Simulation summary

tetragonal Ni4MgMnSn2 in P4/mmm, tetragonal by r2SCAN meta-GGA -> computed band gap 0.00 eV
monoclinic GaAlS3 in C2/m, monoclinic by r2SCAN meta-GGA -> computed band gap 2.09 eV
orthorhombic TiTaSiGe in Pmmn, orthorhombic by BLYP -> computed band gap 0.00 eV
trigonal Ca2MgNi3H9 in P-3m1, trigonal by SCAN -> computed band gap 0.00 eV
triclinic Na2ZrSe3 in P-1, triclinic by DFT (PBEsol) -> computed band gap 1.16 eV
GaAlPSb in R3m, (11-20) surface, 8.3 Å film by HSE06@PBE -> computed band gap 1.50 eV
monoclinic Ba3Cd2Sb4 in C2/m, monoclinic, (010) slab, 9.9 Å film by DFT (PBE) -> computed band gap 0.00 eV
trigonal NbSi3C4 in P3m1, trigonal by revPBE -> computed band gap 0.00 eV
rhombohedral AuAg3 in R-3m, rhombohedral, (11-20) slab, 4.3 Å film by BLYP -> computed band gap 0.00 eV
LuScSi2O7 in C2 by DFT (PBE) -> computed band gap 4.78 eV
orthorhombic ordered In0.5Al0.5N in Pna21, orthorhombic, (100) slab, 14.4 Å film by HSE06@PBE -> computed band gap 2.01 eV; vs measured: In0.5Al0.5N (alloy, wurtzite, P63mc): optical gap 2.56 eV (film, sputtered on sapphire, degenerate n-type 10^20-10^21 cm-3, Burstein-Moss shifted)
monoclinic ordered Mg0.25Zn0.75O in Cm, monoclinic, (010) slab, 4.9 Å film by PBE0@PBE -> computed band gap 4.41 eV; vs measured: Mg0.25Zn0.75O (alloy, P63mc): band gap 3.83 eV (film, optical absorption)
monoclinic Ta2TiVC4 in C2/m, monoclinic, (010) slab, 6.1 Å film by DFT (PBEsol) -> computed band gap 0.00 eV
rhombohedral BiGaO3 in R3c, rhombohedral, (11-20) slab, 11.0 Å film by DFT (PBEsol) -> computed band gap 2.39 eV
AlN by HSE06+D3(BJ) -> computed band gap 5.41 eV; vs measured: band gap 6.2 eV (adamantine, 300 K)
cubic Fe3Al in Fm-3m, cubic, (110) slab, 6.0 Å film by r2SCAN meta-GGA -> computed band gap 0.00 eV; vs measured: bulk Fe3Al (Fm-3m): band gap 0 eV (metallic, no gap)
orthorhombic Ta2O5 in Cmmm, orthorhombic, (110) slab, 3.7 Å film by HSE06@PBE -> computed band gap 4.74 eV; vs measured: bulk Ta2O5 (Amm2): band gap 4.0 eV (powder, diffuse reflectance)
rhombohedral Ca2P in R-3m, rhombohedral, (11-20) slab, 10.4 Å film by r2SCAN meta-GGA -> computed band gap 0.00 eV
orthorhombic SnSi2Ge3 in Imm2, orthorhombic, (010) slab, 6.0 Å film, hydrogen-capped by HSE06@PBE -> computed band gap 1.69 eV
cubic LaB12 in Fm-3m, cubic by DFT (PBE) -> computed band gap 0.00 eV
ferroelectric LiTaO3 in R3c, rhombohedral by HSE06@PBE -> computed band gap 5.66 eV; vs measured: band gap 4.5 eV (UV absorption edge)
InGaAlP3 in P3m1, (11-20) surface, 5.9 Å film by r2SCAN meta-GGA -> computed band gap 0.80 eV
Pb2SSe in R-3m, (11-20) surface, 8.5 Å film by rev-vdW-DF2 -> computed band gap 1.11 eV; vs measured: bulk PbS0.5Se0.5 (alloy, Fm-3m): band gap 0.33 eV (300 K)
hexagonal WSi2 in P6222, (0001) surface, 4.4 Å film by HSE06 hybrid DFT -> computed band gap 0.00 eV; vs measured: WSi2 (hexagonal, P6222): band gap 0.4 eV (film, from temperature dependence of resistivity, resistivity versus temperature)